Calculated properties

Task: estimate the LDA result for AgInCl4 in I-4 (at 6 GPa) (remark: doubtful: it relaxed to a cell whose proportions differ from the given one's by over 8%; without LO-TO splitting).
Answer: top zone-centre optical mode 341 cm^-1

Q: What does HISS give for CaCdSi in P63/mmc, #194 (remark: without LO-TO splitting)?
A: The top zone-centre optical mode is 301 cm^-1.

Task: estimate the HSE06 result for Ba2IrO4 in I4/mmm, #139 (uniaxial strain ∥ [110]: -1%) (remark: without LO-TO splitting).
Answer: top zone-centre optical mode 602 cm^-1

Task: estimate the PBEsol result for Cd2Zn3S3Se2 in Imm2, #44 (biaxially strained by +3% in the (010) plane) (remark: without LO-TO splitting).
Answer: top zone-centre optical mode 294 cm^-1

Q: What does SevenNet-0 (machine-learned potential) give for PdNiAuIn in Pmmm (remark: doubtful: it relaxed to a cell whose proportions differ from the given one's by over 8%; without LO-TO splitting)?
A: The top zone-centre optical mode is 182 cm^-1.

Task: estimate the HSEsol result for Li4RaSb2 in R-3m, #166 (biaxially strained by -0.5% in the (0001) plane) (remark: without LO-TO splitting).
Answer: top zone-centre optical mode 376 cm^-1

Task: estimate the PBEsol result for MgCN2 in P63/mmc (remark: without LO-TO splitting).
Answer: top zone-centre optical mode 2279 cm^-1

Task: estimate the r2SCAN+D3(BJ) result for CaO (uniaxial strain ∥ [110]: +0.8%) (remark: without LO-TO splitting).
Answer: top zone-centre optical mode 298 cm^-1
As measured, unstrained CaO (Fm-3m) has a highest zone-centre phonon of 311 cm⁻¹.

Q: What does r2SCAN give for CaLiZrIn in F-43m, #216 (remark: without LO-TO splitting)?
A: The top zone-centre optical mode is 300 cm^-1.

Q: What does r2SCAN give for Y2AlSi2 in Immm (+0.5% biaxial strain in the (001) plane) (remark: without LO-TO splitting)?
A: The top zone-centre optical mode is 358 cm^-1.

Task: estimate the r2SCAN result for W2CoNi in Pmm2, #25 (remark: without LO-TO splitting).
Answer: top zone-centre optical mode 263 cm^-1

Q: What does r2SCAN give for AgH in P63/mmc, #194 (remark: without LO-TO splitting)?
A: The top zone-centre optical mode is 1005 cm^-1.

Task: estimate the PET-MAD-S 1.6 (machine-learned potential) result for Ca3GeN3 in R-3 (remark: without LO-TO splitting).
Answer: top zone-centre optical mode 674 cm^-1

Q: What does MACE-MPA-0 (machine-learned potential) give for V2AlC MAX phase in P63/mmc, #194 (under biaxial strain of -1.5% in the (11-20) plane, other dimensions fixed) (remark: without LO-TO splitting)?
A: The top zone-centre optical mode is 545 cm^-1.

Q: What does EAM (force field) give for FePdCu2 in P4mm, #99 (uniaxial strain ∥ [100]: +1%) (remark: without LO-TO splitting)?
A: The top zone-centre optical mode is 261 cm^-1.

Task: estimate the PBEsol result for Ca2La2Rh in P4/mmm, #123 (remark: without LO-TO splitting).
Answer: top zone-centre optical mode 206 cm^-1